Calculated properties

Ti₃Mo₁₈Re₆Se₃₂ [R3] by PBEsol → enthalpy of formation -0.57 eV atom⁻¹
chromium arsenide (CrAs) [P6₃/mmc] by r²SCAN → enthalpy of formation -0.40 eV atom⁻¹
SnNbO₃ [P2/c] by r2SCAN+rVV10 → enthalpy of formation -2.33 eV atom⁻¹
Zr₃MoN₅ [P-1] by r²SCAN → enthalpy of formation -1.51 eV atom⁻¹
ZnGaSnSb₃ [I-4] by r2SCAN+rVV10 → enthalpy of formation -0.12 eV atom⁻¹
olivine-type Mn₂GeSe₄ by r2SCAN+rVV10 → enthalpy of formation -0.66 eV atom⁻¹
Hf₄WAl₂Si [I4/mcm] by r²SCAN → enthalpy of formation -0.47 eV atom⁻¹
YSnVS₅ [Pm] by r2SCAN+rVV10 → enthalpy of formation -1.28 eV atom⁻¹
sodium orthostannate (Na₄SnO₄) [P-42₁c] by r²SCAN → enthalpy of formation -1.68 eV atom⁻¹
Ca₆Nb₅S₁₆ [Cm], NM calculation by r²SCAN → enthalpy of formation -1.68 eV atom⁻¹
LaAu2InO4 [Pbcn] by r²SCAN → enthalpy of formation -1.72 eV atom⁻¹
AlSnAsO₄ [P2₁] by r2SCAN+rVV10 → enthalpy of formation -2.04 eV atom⁻¹
YTa₃N₆ [R3] by r²SCAN → enthalpy of formation -1.38 eV atom⁻¹
BaFeN [Cmcm] by r²SCAN → enthalpy of formation -0.48 eV atom⁻¹
SrW4Ge [P21/m] by r²SCAN → enthalpy of formation -0.15 eV atom⁻¹
Ga₂C₄N₄(N₂)(CN₂)₂ [Cmcm] by r2SCAN+rVV10 → enthalpy of formation -0.01 eV atom⁻¹
NiGe4 [P3121] by r²SCAN → enthalpy of formation 0.11 eV atom⁻¹
Zr2CuSi [Pmmn] by r²SCAN → enthalpy of formation -0.61 eV atom⁻¹
La3MnN5 [I4/mcm] by r²SCAN → enthalpy of formation -1.25 eV atom⁻¹
Au₃SbS₃ [R3c] by r2SCAN+rVV10 → enthalpy of formation -0.15 eV atom⁻¹
Sc3ZrCo3Pd4Sn4 [R3m] by r²SCAN → enthalpy of formation -0.63 eV atom⁻¹
FeZrO4 [Pc] by r2SCAN+U → enthalpy of formation -2.54 eV atom⁻¹
RuWO₆ [R-3] by r2SCAN+rVV10 → enthalpy of formation -1.51 eV atom⁻¹
MnSnVO₆ [P2₁2₁2] by r2SCAN+U+rVV10 → enthalpy of formation -2.11 eV atom⁻¹
LiCuTe [F-43m] by r2SCAN+rVV10 → enthalpy of formation -0.54 eV atom⁻¹
CuCdO₂ [C2/c] by r2SCAN+U → enthalpy of formation -0.95 eV atom⁻¹
TlCu₃Ti₂Te₅ [Cmcm] by r²SCAN → enthalpy of formation -0.41 eV atom⁻¹
CuMgO2 [I41/amd] by r²SCAN → enthalpy of formation -1.82 eV atom⁻¹
Cu3VO6 [C2/m] by r²SCAN → enthalpy of formation -1.29 eV atom⁻¹
TaRh6Sb [Cmmm] by r²SCAN → enthalpy of formation -0.32 eV atom⁻¹
CsMn₂TlSb₂ [P4mm] by r2SCAN+rVV10 → enthalpy of formation -0.36 eV atom⁻¹
bismuth telluride (Bi₂Te₃) [C2/m], NM calculation by r2SCAN+rVV10 → enthalpy of formation -0.25 eV atom⁻¹; vs experimental value: Bi2Te3 (R-3m): formation enthalpy -79.1 kJ/mol (at 298 K, by electromotive force measurements)